Simulation summary

Formula & Space group & System & observed & Method & Remark & Result \\
\hline
Al$_{3}$PAs$_{2}$ & P6$_{3}$mc & Si on the As site (site 1 of 2), 1/16 substitution & - & DFT-LDA & doubtful: the moment doesn't fit the electron count, so bands are partly filled on this k-mesh & net spin moment of the cell 0.555 μB; largest spin moment on one atom 0.216 μB \\
Sn$_{3}$Ge$_{5}$Se$_{2}$Te$_{6}$ & Cm & Sb on the Te site (site 1 of 6), 1/18 substitution & - & HSE & doubtful: it includes the strain energy of another functional's geometry & substitution energy 0.8 eV \\
Si$_{2}$CGe & Pmm2 & neutral Si vacancy defect (site 5 of 6), supercell of 48 atoms & - & GGA-PBEsol & - & density of states within about 0.4 eV of the Fermi level 0.160 states/eV per atom \\
ilmenite-type LiNbO3 & R-3 & Zn substituting for Nb, 12.5% Zn & - & r²SCAN & - & lattice constant a 5.212 Å; lattice constant c 14.10 Å; mean distance from the doped site to its 6 nearest neighbours 2.005 Å; change in volume per atom -0.707 % \\
ZrTaAg & P4/nmm & (100)-oriented surface, 8.5 Å thin film & - & HSE & - & calculated band gap 0.0 eV \\
CrTi$_{2}$ZrN$_{4}$ & I4/mmm & neutral Cr vacancy defect, 32-atom cell, chemical potentials of the pure elements & - & MACE-MPA-0 (machine-learned potential) & - & defect formation energy 0.3 eV \\
NiPt2AgCu4 & Pmm2 & - & - & HSE & - & calculated band gap 0.0 eV \\
SiO$_{2}$ & P2$_{1}$2$_{1}$2$_{1}$ & - & volume = 15.57 Å³/atom (diffraction) & GGA-PBEsol & - & volume 15 Å³/atom \\
Ru$_{2}$Al$_{3}$ & I4/mmm & Pt on the Ru site, 1/10 substitution & - & BLYP & doubtful: it includes the strain energy of another functional's geometry & substitution energy -0.7 eV \\
YSc$_{4}$Pd$_{5}$ & P4/mmm & (110)-oriented surface, 4.7 Å thin film & - & HSE & - & density of states within about 0.2 eV of the Fermi level 0.582 states/eV per atom \\
FrK$_{2}$NbO$_{4}$ & I$\bar{4}$2m & - & - & DD-RSH-CAM & - & calculated band gap 7.3 eV \\
CaNiSi$_{2}$ & P6$_{3}$/mmc & (11$\bar{2}$0)-oriented surface, 3.8 Å thin film & - & DFT-LDA & doubtful: it includes the strain energy of another functional's geometry & surface energy 1.4 J/m2 \\
Hf$_{4}$AlC$_{2}$Te & P$\bar{6}$m2 & (11$\bar{2}$0)-oriented surface, 8.4 Å thin film & - & optB88-vdW & doubtful: it includes the strain energy of another functional's geometry & surface energy 1.9 J/m2 \\
CaCdI$_{4}$ & C2/m & ultrathin sheet, 2-layer & - & DFT-LDA & doubtful & mean electron mass 0.34 m_e \\
Hf$_{2}$MnRh & - & slab model of the (110) surface, thickness ≈ 9 Å, Cu substituted for the outermost Mn & - & HSE & - & density of states within about 0.2 eV of the Fermi level 0.359 states/eV per atom \\
La$_{4}$Ni$_{4}$Ge$_{2}$AsP & Imm2 & - & - & PBEsol+DMFT & - & largest lasting moment of a d shell in the paramagnet 0.074 μB; largest instantaneous moment of a d shell 1.009 μB; mass enhancement of the quasiparticles 1.212 \\
Ta$_{4}$NbAu & Amm2 & - & - & HSEsol & - & density of states within about 0.4 eV of the Fermi level 0.662 states/eV per atom; energy of mixing from Nb5Au and Ta5Au in the Cmmm structure -12.74 meV/atom \\
monoclinic ZnInLaTe₃ & No. 11 & - & - & GGA-PBEsol & - & elastic Debye temperature 164.9 K \\
TaNbWRu & F$\bar{4}$3m & (110)-oriented surface, 9.0 Å thin film & - & WC & - & density of states within about 0.2 eV of the Fermi level 0.761 states/eV per atom \\
stannite Cu$_{2}$CdSnS$_{4}$ & - & Bi on the Cd site, 1/4 substitution & - & r²SCAN & - & substitution energy 2.5 eV \\
Ti$_{10}$Al$_{3}$Sb$_{3}$ & P$\bar{6}$2m & Cd on the Sb site, 1/6 substitution & - & HSE & - & density of states within about 0.4 eV of the Fermi level 0.489 states/eV per atom \\
Hf$_{3}$TiS$_{7}$Se & Cm & neutral Se-on-S antisite defect (site 3 of 7), 36-atom cell, chemical potentials of the pure elements & - & HSE06+D3(BJ) & doubtful: it includes the strain energy of another functional's geometry & defect formation energy 0.5 eV \\
FeGaGe & Fddd & - & - & GGA-PBEsol & - & density of states within about 0.4 eV of the Fermi level 0.507 states/eV per atom; spin polarisation near the Fermi level -22.50 %; largest spin moment on one atom 1.142 μB \\
Zr$_{2}$PtGa$_{3}$ & P6$_{3}$/mmc & - & - & optB88-vdW & - & density of states within about 0.4 eV of the Fermi level 0.756 states/eV per atom \\